AgGeP3Si (010) surface [Cm, No. 8] | the study of adsorption in HSE06 (starting from r2SCAN's structures) (remark: at this coverage) | adsorption energy of H by HSE06: -0.26 eV
O9TiV3 [C2/m, No. 12] | r2SCAN+U | volume: 11.9 Å³ per atom
Al3Co2 [I4/mmm, No. 139] | r²SCAN | volume: 12.2 Å³ per atom
ClGdH2O2 [P2_1/m, No. 11] | an estimate of Ce³⁺'s light (PBEsol ΔSCF and a learned potential's force constants, scaled to measurement) | estimated energy of Ce³⁺'s 5d-4f emission: 3.21 eV
Rb2Cu2SnTe4 [Ibam] | derived from HSE06, and from the study of doping limits (r2SCAN+rVV10, against HSE06's band edges) | span between the two doping limits: 0.82 eV
ordered Zr0.5Ti0.5Mn2 [C2/m, No. 12] | r²SCAN | net moment: 0.00 μB per atom
HoRhSn [P-62m], (10-10) surface | RPBE | adsorption energy of CO by RPBE: -1.52 eV
K2Hg6Sn [P-3m1] | r2SCAN+rVV10 | density: 9.28 g/cm³ | energy above competing phases: 9 meV/atom | cohesive energy: 1.31 eV/atom | states at Fermi level: 0.40 per eV per atom
La3Co4B4N3 [I4/mmm], neutral N vacancy, N-rich | r²SCAN | defect formation energy: 1.84 eV
AsCu3Te4 [I-42m, No. 121] | r²SCAN | energy of formation: -0.07 eV per atom
Ruddlesden-Popper strontium orthotitanate [I4/mmm, No. 139] | HSE06 (on a learned potential's structures, which DFT didn't relax again where its forces were small, with any size correction from that potential's own relaxations, and in HSE06's lattice) (remark: here with no correction for the supercell's size) | migration barrier for interstitial Cu along the easiest path, by HSE06: 0.507 eV
CaPbPd [P-62m, No. 189] | r²SCAN | bulk modulus: 65 GPa
Li8AgTa7O24 [P1] | r²SCAN | density: 7.18 g/cm³ | energy above competing phases: 163 meV/atom | cohesive energy: 5.99 eV/atom
Be2GeP4Sn [I-4, No. 82], Sn-site Rh | r2SCAN, against HSE06's band edges | defect's donor level, below the conduction-band bottom: 1.12 eV | defect's acceptor level, above the valence-band top: 1.07 eV | defect's deepest level, from the nearer band edge: 0.55 eV
Al2Fe3Si3 [P-1, No. 2] | r2SCAN+rVV10 | density: 5.34 g/cm³ | energy above competing phases: -13 meV/atom | cohesive energy: 4.90 eV/atom
Bi2LaLi [P4/nmm, No. 129], neutral La vacancy, La-rich | r2SCAN+rVV10 | defect formation energy: 5.24 eV